DFT results

Formula; Symmetry; observed; Functional; Formation energy [eV atom⁻¹]
Mn2WBr7; #3; -; r2SCAN+U+rVV10; -1.0
Sr2NiO3Cl; #129; -; r2SCAN+rVV10; -2.4
(C4H14N2)(ClO4)2; #12; -; r2SCAN+D4; -0.3
RuVO2F6; Pc; -; r2SCAN+U; -2.2
FeBe2Al2; C2/m; -; DFT (r2SCAN); 0.1
roquesite (copper indium sulfide); -; formation enthalpy = -222 kJ/mol (give or take 0.034, from 902 to 1,110 K, by Knudsen-cell mass spectrometry); r2SCAN+rVV10; -0.6
Os5Cu3; #187; -; DFT (r2SCAN); 0.1
NaCuAlF6; P4mm; -; DFT (r2SCAN); -3.0
Ca2CrOsO6; R3; -; DFT (r2SCAN); -2.3
BaSrPdH6; #41; -; DFT (r2SCAN); -0.6
Li3Fe2O5; C2/m; -; PBE+U; -1.9
Ba2Ge; Fm-3m; -; DFT-PBE; -0.5